Computed values

We ran r²SCAN on FeLuSi in Pnma (NM calculation) and found that its volume is 15.6 Å³ per atom.
We ran GGA-PBE on ReTaB3 in Cmcm and found that its theoretical band gap is 0.00 eV.
We ran r²SCAN on SnPdF6 in R-3 and found that its volume is 14.1 Å³ per atom.
We ran r²SCAN on Mo2TlCs3O8 in P-3m1 and found that its magnetic moment is 0.00 μB per atom.
We ran r2SCAN+U on MoMnCa2O6 in R-3 and found that its magnetic moment is 0.30 μB per atom.
We ran GGA-PBE on molybdomenite (lead selenite) and found that its formation energy is -1.02 eV per atom. Experimentally, it has a formation enthalpy of -127.3 kcal/mol (298 K).
We ran r2SCAN0 on YLF in P3 and found that its theoretical least direct gap is 11.85 eV, its density is 4.34 g/cm³ and its energy above competing phases is 59 meV/atom. Experiment gives LiYF4 (I41/a) an optical gap of 10.7 eV (single crystal, reflection spectra) and a density of 3.98 g/cm³ (single crystal, 300 K).
We ran r²SCAN on tungsten carbide in R-3m and found that its bulk modulus is 403 GPa. Experimentally, WC (WC type, P-6m2) has a bulk modulus of 384 GPa.
We ran PBE+U on rhombohedral bismuth ferrite in R3c and found that its largest atomic moment is 3.79 μB, its magnetisation is 0.00 T and its lead of parallel spins over the best other order is -230 meV per magnetic atom. Measurements on it find an ordered moment of 4.11 μB (rhombohedrally distorted perovskite, single crystal, for Fe). Measurements on BiFeO3 (rhombohedral, R3c) find a saturation magnetisation of 0.00616 T (film, weak ferromagnetism, from M-H loop).
When NbTaNaKO6 in R-3 is calculated with r²SCAN, the density is 5.12 g/cm³, the energy above competing phases is 34 meV/atom and the cohesive energy is 6.14 eV/atom.
When kesterite copper zinc germanium sulfide (temperature: 300, doping: 20) is calculated with scattering in proportion to the density of states in r2SCAN with spin-orbit coupling, the Seebeck coefficient with 10²⁰ electrons per cm³ at 300 K, with scattering in proportion to the density of states is 3 μV/K and the Seebeck coefficient with 10²⁰ holes per cm³ at 300 K, with scattering in proportion to the density of states is 98 μV/K.
When TiAgLaO4 in P4/nmm is calculated with HSE, the theoretical least direct gap is 3.30 eV.
When Cs3NiO6 in P-1 is calculated with r2SCAN+U, the largest atomic moment is 0.81 μB, the magnetisation is 0.15 T and the lead of parallel spins over the best other order is 2 meV per magnetic atom.
When PdHgS2 in C2/m is calculated with r²SCAN, the electronic permittivity by r2SCAN is 10.40.
When ZnMn6LiC2 in Imm2 is calculated with r²SCAN, the theoretical band gap is 0.00 eV.
When rhenium dioxide in Pa-3 is calculated with GGA-PBE, the theoretical band gap is 0.00 eV.
We ran r2SCAN+rVV10 on InAl2Sb3 in Imm2 and found that its formation energy is -0.22 eV per atom.
We ran r²SCAN on MnNbP in Pnma and found that its magnetic moment is 0.00 μB per atom.
When Ti2CrKO6 in C2/m is calculated with r2SCAN+U, the density is 3.76 g/cm³ and the energy above competing phases is 37 meV/atom.
We ran HSEsol on Cu2SiS3 in Cmc2_1 and found that its magnetic moment is 0.00 μB per atom.
When Mg3La in Pm-3m is calculated with r²SCAN, the formation energy is -0.03 eV per atom. In the lab, Mg3La (DO3, Fm-3m) shows a formation enthalpy of -0.134 eV/atom.
We ran GGA-PBE on CeFe5Al4 in R-3m and found that its magnetic moment is 0.00 μB per atom.
We ran GGA-PBE on indium(I) bromide in Fm-3m and found that its formation energy is -0.67 eV per atom. Experimentally, InBr (Cmcm) has a formation enthalpy of -0.8996 eV/atom (298 K).
We ran r²SCAN on Na4SiSe4 in P-42_1c and found that its formation energy is -1.13 eV per atom.
We ran r2SCAN+U on MnRb2CsO4 in I-42m and found that its volume is 21.5 Å³ per atom.
When NiGeO3 in R-3 is calculated with r²SCAN, the theoretical least direct gap is 2.87 eV.
When NbMn2La3O9 in P321 is calculated with r2SCAN+U, the theoretical least direct gap is 2.19 eV.
We ran an optimally tuned hybrid (PBE-based) on NbRhO4 in I4_1md and found that its tuned share of exact exchange at short range is 13.7 % and its spread of the Wannier function that it's tuned on is 1.21 Å².
When PbF4 in I4/mmm is calculated with HSE, the theoretical least direct gap is 4.33 eV.
We ran r2SCAN+rVV10 on CoMoB in Pnma and found that its formation energy is -0.39 eV per atom.
When (H3O)2NaAl3F12 in P63/mmc is calculated with r2SCAN+rVV10, the formation energy is -2.77 eV per atom.
We ran r2SCAN+U on RuNi3Li2O8 in C2/m and found that its volume is 9.9 Å³ per atom.